Computed values

Calculations on A15 Cr3Ru [Pm-3n] with r2SCAN yield a lattice parameter a of 4.585 angstrom, a mass density of 8.856 g cm⁻³, an average distance from each atom to its closest neighbor of 2.360 angstrom and a mean interatomic distance between ruthenium and its 12 nearest neighbouring atoms of 2.563 angstrom. As measured, it has a = 4.683 Å (A15).
With r2SCAN, we obtain for Ba substituting for K in KH3O2 [P21/c] (1 in 8) a lattice parameter a of 5.901 angstrom, a b-axis lattice constant of 5.928 angstrom, a c-axis length of 7.903 angstrom, a ⟨d_NN⟩ (dopant site, 18-fold coordination) of 2.942 angstrom and a per-atom volume change ΔV/V_0 of 5.942 %.
With r2SCAN, we obtain for CoPtF6 [R-3] a lattice parameter a of 4.987 angstrom, a c-axis length of 13.66 angstrom, a mass density of 6.232 g cm⁻³, an average distance from each atom to its closest neighbor of 1.962 angstrom and a shortest interatomic distance d_min of 1.957 angstrom. In experiments on it, a = 5, c = 13.82 Å (LiSbF6 type, powder) and the density is 6.09 g/cm³ (LiSbF6 type, powder).
Calculations on MgScPdNi [F-43m] with r2SCAN yield a lattice parameter a of 6.327 angstrom.
With HSE06, we obtain for Cs2PbO2 [P-1] a lattice parameter a of 7.881 angstrom, a b-axis lattice constant of 8.220 angstrom, a c-axis length of 11.01 angstrom, a mass density of 5.671 g cm⁻³, an average distance from each atom to its closest neighbor of 2.459 angstrom and a shortest interatomic distance d_min of 2.111 angstrom.
With r2SCAN, we obtain for AgGaSe2 [P-4m2] a lattice parameter a of 3.955 angstrom, a c-axis length of 6.347 angstrom, a mass density of 5.613 g cm⁻³, an average distance from each atom to its closest neighbor of 2.489 angstrom and a mean interatomic distance between selenium and its 4 nearest neighbouring atoms of 2.538 angstrom. Measurements on AgGaSe2 (chalcopyrite, I-42d) find a density of 5.7 g/cm³ (298 K).
Calculations on In2Ga3P5 [Imm2] with HSE06 yield a lattice parameter a of 3.979 angstrom, a b-axis lattice constant of 19.99 angstrom, a c-axis length of 5.629 angstrom, a mass density of 4.402 g cm⁻³, an average distance from each atom to its closest neighbor of 2.399 angstrom and a mean interatomic distance between indium and its 4 nearest neighbouring atoms of 2.528 angstrom.
Calculations on α-BeBr2 with r²SCAN+D3(BJ) yield a lattice parameter a of 5.512 angstrom, a b-axis lattice constant of 10.40 angstrom and a c-axis length of 5.527 angstrom. In the lab, BeBr2 (Ibam) shows a = 5.569, b = 10.405, c = 5.543 Å (diffraction, on the paper's own axes).
Calculations on EuMoO4Cl [C2/m] with PBEsol yield a lattice parameter a of 10.41 angstrom, a b-axis lattice constant of 7.381 angstrom and a c-axis length of 6.878 angstrom.
Calculations on Ta substituting for Zr (14-fold site) in Zr6CoGa2 [P-62m] (8.33% Ta) with r2SCAN yield a lattice parameter a of 7.766 angstrom, a c-axis length of 3.363 angstrom, a ⟨d_NN⟩ (dopant site, 2-fold coordination) of 2.472 angstrom and a per-atom volume change ΔV/V_0 of -1.456 %.
Calculations on K substituting for Ba in BaSb2P [C2/m] (1 in 8) with r2SCAN yield a lattice parameter a of 12.41 angstrom, a b-axis lattice constant of 8.585 angstrom, a c-axis length of 5.373 angstrom, a ⟨d_NN⟩ (dopant site, 7-fold coordination) of 3.601 angstrom and a per-atom volume change ΔV/V_0 of 0.074 %.
Calculations on Ag2PdSn [P-6m2] with r2SCAN yield a lattice parameter a of 3.040 angstrom, a c-axis length of 9.426 angstrom, a mass density of 9.703 g cm⁻³, an average distance from each atom to its closest neighbor of 2.856 angstrom and a shortest interatomic distance d_min of 2.795 angstrom.
Calculations on YMnC2 [P63/mmc] with PBEsol yield a lattice parameter a of 3.358 angstrom and a c-axis length of 9.391 angstrom.
Calculations on MgHgZn2Se4 [I-42m] with r2SCAN yield a lattice parameter a of 5.822 angstrom and a c-axis length of 11.88 angstrom.
With r2SCAN, we obtain for Ge substituting for Te in kotulskite (PdTe) (1 in 16) a lattice parameter a of 4.158 angstrom, a c-axis length of 5.735 angstrom, a ⟨d_NN⟩ (dopant site, 6-fold coordination) of 2.648 angstrom and a per-atom volume change ΔV/V_0 of -1.193 %.
With HSE06, we obtain for BaZrSn2O7 [C2] a lattice parameter a of 7.603 angstrom, a b-axis lattice constant of 9.180 angstrom, a c-axis length of 5.222 angstrom, a mass density of 5.331 g cm⁻³, an average distance from each atom to its closest neighbor of 2.006 angstrom and a mean interatomic distance between zirconium and its 6 nearest neighbouring atoms of 2.109 angstrom.